First-principles data

Formula & Symmetry & Method & Volume [Å³ per atom] & lab value \\
\hline
Li21Co11O32 & C2 & r2SCAN+U & 8.0 & - \\
NiPtF6 & R-3 & r2SCAN & 11.9 & volume = 12.00 Å³/atom (diffraction) \\
tetragonal LiAg$_{2}$VS$_{4}$ & I-4 & r2SCAN & 21.5 & - \\
rhombohedral TlLuZr$_{3}$S$_{8}$ & R-3m & r2SCAN+rVV10 & 27.9 & - \\
MnFeO(AsO4) & C2/c & r2SCAN & 12.2 & - \\
rhombohedral Fr$_{4}$TlBr$_{5}$ & R-3m & r2SCAN+rVV10 & 46.7 & - \\
PdNa6I6Br2 & Fm-3m & r2SCAN+rVV10 & 31.6 & - \\
orthorhombic Cs$_{2}$CuAuO$_{2}$ & Imm2 & r2SCAN & 25.8 & - \\